| crystal | space group | case | functional | remark | result | observed |
|---|---|---|---|---|---|---|
| cubic tungsten trioxide | - | biaxially strained by +0.5% in the (001) plane | rSCAN | - | mean atomic volume 13.9 Å³/atom | unstrained WO3 (P21/c): volume = 13.24 Å³/atom (diffraction) |
| Al5N6Sc | R32 | - | MACE-MPA-0+D3(BJ) (machine-learned potential) | - | mean atomic volume 10.2 Å³/atom | - |
| Ti2GeSi3 | C2 | +0.75% shear strain between [100] and [010] | GGA-PBE | - | calculated energy band gap 0.00 eV | - |
| Ni3O4 spinel | - | - | LDA | not the ground state; doubtful | DOS within ~0.4 eV of EF 0.590 states/eV per atom | - |
| Co2H4Zr | I4_1/a | - | GGA-PBEsol | - | total magnetic moment per atom 0.32 μB/atom | - |
| defect chalcopyrite cadmium thioaluminate | I-4 | biaxially strained by +1.2% in the (110) plane | r²SCAN | doubtful | hole effective mass (harmonic mean over directions) 1.545 mₑ | - |
| α-quartz silica | P3_221 | - | AM05 | - | mean atomic volume 13.4 Å³/atom | volume = 12.58 Å³/atom (298 K, diffraction) |
| C2Rh6ScSe2 | Pm | - | GGA-PBEsol | - | lattice constant a 7.131 angstrom; unit-cell parameter b 3.199 angstrom; lattice parameter c 7.177 angstrom; density ρ 9.117 g/cm^3; average nearest-neighbour interatomic distance 2.126 angstrom; conventional unit cell angle β 110.1 degrees | - |